Within hybrid DFT (HSE06), CaTa2O6 in Pnma is found to have a calculated band gap of 5.11 eV. Measurements on CaTa2O6 (phase not stated) find a band gap of 4.0 eV.
Ca8La8Co7PdNb8O48 in P1 was studied in hybrid DFT (HSE06), where its calculated band gap equals 2.77 eV.
Within hybrid DFT (HSE06), Ruddlesden-Popper SrHo2Al2O7 (remark: 4f levels left out) is found to have a calculated band gap of 5.60 eV.
Within DD-r2SCANH with spin-orbit coupling, chalcopyrite AgGaSe2 in I-42d is found to have a calculated band gap of 1.57 eV. In the lab, AgGaSe2 (I-42d) shows a band gap of 1.7 eV (optical absorption edge).